Pb3Si5 (lead silicide) [C222] by r2SCAN meta-GGA => cell volume per atom 22.1 Å³ per atom
NaScHf2O6 (sodium scandium hafnium oxide) [I-42m] by MACE-MPA-0 (machine-learned potential) => cell volume per atom 12.6 Å³ per atom
CsGd2CuS4 (cesium gadolinium copper sulfide) [Cmcm] by PBE+U => cell volume per atom 25.2 Å³ per atom
NbReB (niobium rhenium boride) [Fmmm], -1.5% uniaxial strain along [001] by SevenNet-l3i5 (machine-learned potential) => cell volume per atom 12.6 Å³ per atom
nickel oxide [Fm-3m] by r2SCAN meta-GGA (remark: not the ground state) => cell volume per atom 9.2 Å³ per atom; vs expt.: volume 9.12 Å³/atom (diffraction)
PdPt2Co3O6 (palladium platinum cobalt oxide) [C2/m], at 16 GPa by r2SCAN meta-GGA => cell volume per atom 9.7 Å³ per atom
α-silver antimony sulfide [C2/c] by MACE-MPA-0 (machine-learned potential) => cell volume per atom 24.7 Å³ per atom; vs expt.: volume 23.17 Å³/atom (diffraction)
Au2Ni3In2 intermetallic [Cm] by DFT-LDA => cell volume per atom 15.6 Å³ per atom
21R-silicon carbide [R3m] by PET-MAD-S 1.6+D3(BJ) (machine-learned potential) => cell volume per atom 10.2 Å³ per atom; vs expt.: SiC (P3m1): volume 10.35 Å³/atom (diffraction)
MoSi7C8 [R3m], at 2 GPa by PET-OMAD-S (machine-learned potential) => cell volume per atom 10.5 Å³ per atom
Mo2SSe3 [P3m1] by GFN1-xTB (tight binding) (remark: doubtful: it relaxed to a cell whose proportions differ from the given one's by over 8%) => cell volume per atom 19.6 Å³ per atom
TaNb2N3 (tantalum niobium nitride) [Immm] by DFT (PBE) => cell volume per atom 10.8 Å³ per atom
GaAlO3 (gallium aluminum oxide) [R3] by MACE-MPA-0 (machine-learned potential) => cell volume per atom 9.3 Å³ per atom
β-silicon nitride [P63/m] by DFT (PBE) => cell volume per atom 10.6 Å³ per atom; vs expt.: volume 10.39 Å³/atom (200 K, diffraction)
ZrPtSi (zirconium platinum silicide) [F-43m] by PET-MAD-S 1.6 (machine-learned potential) => cell volume per atom 19.0 Å³ per atom; vs expt.: ZrPtSi (Pnma): volume 16.17 Å³/atom (295 K, diffraction)
rutile-type manganese(II) fluoride by DFT (PBE) => cell volume per atom 13.5 Å³ per atom; vs expt.: volume 13.11 Å³/atom (diffraction)
CsKSiF6 [F-43m], +0.75% uniaxial strain along [110] by PET-OMAD-S (machine-learned potential) => cell volume per atom 17.5 Å³ per atom
PtCoNiSi6 (platinum cobalt nickel silicide) [I4mm], at 6 GPa by DFT (PBEsol) => cell volume per atom 13.3 Å³ per atom
InGaTe2 (indium gallium telluride) [P63mc] by r²SCAN+rVV10 => cell volume per atom 33.1 Å³ per atom
GaAl2N2P [P21] by DFT (PBE) => cell volume per atom 13.7 Å³ per atom
Sc2In2GaN5 (scandium indium gallium nitride) [R3m] by DFT-LDA => cell volume per atom 11.1 Å³ per atom
In3P2As [P3m1] by GFN1-xTB (tight binding) => cell volume per atom 27.0 Å³ per atom
α-lead(II) oxide by DFT-LDA => cell volume per atom 18.8 Å³ per atom; vs expt.: volume 19.64 Å³/atom (2 K, diffraction)
Cd3Zn2S4Se [R3m] by Stillinger-Weber (force field) => cell volume per atom 23.2 Å³ per atom